Formula	Space group	Functional	Remark	Result	experiment
triclinic Ag8MnGa7O8SeS7	P1	hybrid DFT (HSE06)	-	calculated smallest valence-to-conduction band separation at the same k-point 0.90 eV	-
monoclinic Na2SnO3	C2/c	hybrid DFT (HSE06)	-	calculated smallest valence-to-conduction band separation at the same k-point 4.43 eV; calculated fundamental gap including spin–orbit effects 4.39 eV	band gap = 4.2 eV (powder, diffuse reflectance at room temperature)
VIrGe	F-43m	DFT (r2SCAN)	-	calculated smallest valence-to-conduction band separation at the same k-point 1.35 eV	-
orthorhombic CuBeAl2GeAs3S2	C222	hybrid DFT (HSE06)	-	calculated smallest valence-to-conduction band separation at the same k-point 1.72 eV	-
triclinic LiCa2ICl3F	P-1	hybrid DFT (HSE06)	-	calculated smallest valence-to-conduction band separation at the same k-point 6.14 eV	-
Cs2Rb2(BF4)2Te	R-3m	hybrid DFT (HSE06)	-	calculated smallest valence-to-conduction band separation at the same k-point 3.48 eV; calculated fundamental gap including spin–orbit effects 3.05 eV	-
Mg5Zn2As2Te4	P-3m1	r2SCAN+rVV10	-	calculated smallest valence-to-conduction band separation at the same k-point 1.27 eV	-
Sr2Bi2Se5	P-3m1	r2SCAN+rVV10	-	calculated smallest valence-to-conduction band separation at the same k-point 0.96 eV	-
monoclinic Ca4LaV3O13	P21/m	r2SCAN+U	-	calculated smallest valence-to-conduction band separation at the same k-point 3.03 eV	-
orthorhombic BaCu2O4	Cmmm	hybrid DFT (HSE06)	-	calculated smallest valence-to-conduction band separation at the same k-point 3.01 eV	-
monoclinic Hf2O3Se	P21/c	hybrid DFT (HSE06)	-	calculated smallest valence-to-conduction band separation at the same k-point 2.69 eV	-
tetragonal Li2VF6	P42/mnm	hybrid DFT (HSE06)	-	calculated smallest valence-to-conduction band separation at the same k-point 3.47 eV	-
tetragonal ReAlGe	P4/nmm	DFT (r2SCAN)	-	calculated smallest valence-to-conduction band separation at the same k-point 1.04 eV	-
orthorhombic K3Mg3SbAs2	Cmme	hybrid DFT (HSE06)	-	calculated smallest valence-to-conduction band separation at the same k-point 1.93 eV; calculated fundamental gap including spin–orbit effects 1.78 eV	-
orthorhombic CsPb2Nb3O10	Pmc21	HSEsol	-	calculated smallest valence-to-conduction band separation at the same k-point 3.64 eV; calculated fundamental gap including spin–orbit effects 2.68 eV; density ρ 6.94 g cm⁻³	-
tetragonal Y2BeB2O7	P-421m	hybrid DFT (HSE06)	-	calculated smallest valence-to-conduction band separation at the same k-point 7.14 eV	-
rhombohedral AgSiBO4	R3c	hybrid DFT (HSE06)	-	calculated smallest valence-to-conduction band separation at the same k-point 2.74 eV; calculated fundamental gap including spin–orbit effects 2.65 eV; density ρ 3.97 g cm⁻³; formation energy with respect to competing phases 71 meV atom⁻¹	-
NdAlO3	Cmcm	hybrid DFT (HSE06)	4f levels left out	calculated smallest valence-to-conduction band separation at the same k-point 5.83 eV; calculated fundamental gap including spin–orbit effects 5.83 eV	-
Li4Ca4Si2S5	P-3m1	hybrid DFT (HSE06)	-	calculated smallest valence-to-conduction band separation at the same k-point 1.61 eV	-
triclinic HfTiO4	P-1	hybrid DFT (HSE06)	-	calculated smallest valence-to-conduction band separation at the same k-point 5.05 eV	-
monoclinic LiSrLaMg3N4	C2/m	hybrid DFT (HSE06)	-	calculated smallest valence-to-conduction band separation at the same k-point 2.53 eV; calculated fundamental gap including spin–orbit effects 2.47 eV	-
Cu2GeO3	P63/m	hybrid DFT (HSE06)	-	calculated smallest valence-to-conduction band separation at the same k-point 2.29 eV	-
CuInTe2	Pmc21	hybrid DFT (HSE06)	-	calculated smallest valence-to-conduction band separation at the same k-point 0.91 eV; calculated fundamental gap including spin–orbit effects 0.66 eV	CuInTe2 (chalcopyrite, I-42d): band gap = 0.95 eV (298 K); CuInTe2 (I-42d): band gap = 0.96 eV
triclinic CsAs3O6	P-1	hybrid DFT (HSE06)	-	calculated smallest valence-to-conduction band separation at the same k-point 5.17 eV; calculated fundamental gap including spin–orbit effects 5.14 eV; density ρ 3.66 g cm⁻³; formation energy with respect to competing phases 25 meV atom⁻¹	-
cubic Rb2SrXeO6	Fm-3m	hybrid DFT (HSE06)	-	calculated smallest valence-to-conduction band separation at the same k-point 3.79 eV; calculated fundamental gap including spin–orbit effects 3.79 eV	-
monoclinic Bi5Nb3O16	P2	hybrid DFT (HSE06)	-	calculated smallest valence-to-conduction band separation at the same k-point 2.91 eV; calculated fundamental gap including spin–orbit effects 2.77 eV	-
tetragonal BeCN2	I4122	hybrid DFT (HSE06)	-	calculated smallest valence-to-conduction band separation at the same k-point 4.30 eV	-
zinc-blende CdTe	F-43m	hybrid DFT (HSE06)	-	calculated smallest valence-to-conduction band separation at the same k-point 1.52 eV; calculated fundamental gap including spin–orbit effects 1.22 eV	band gap = 1.44 eV (β, 300 K), band gap = 1.45 eV (cubic)
triclinic MgSn2F9	P-1	hybrid DFT (HSE06)	-	calculated smallest valence-to-conduction band separation at the same k-point 4.44 eV; calculated fundamental gap including spin–orbit effects 4.44 eV	-
tetragonal Ba2Sr4Al3Sb3O18	I4/mmm	hybrid DFT (HSE06)	-	calculated smallest valence-to-conduction band separation at the same k-point 3.79 eV; calculated fundamental gap including spin–orbit effects 3.79 eV	-
tetragonal LaI2Cl	I4/m	r2SCAN+rVV10	-	calculated smallest valence-to-conduction band separation at the same k-point 2.85 eV	-
orthorhombic SnGe2Si	Cmcm	hybrid DFT (HSE06)	-	calculated smallest valence-to-conduction band separation at the same k-point 0.31 eV; calculated fundamental gap including spin–orbit effects 0.22 eV	-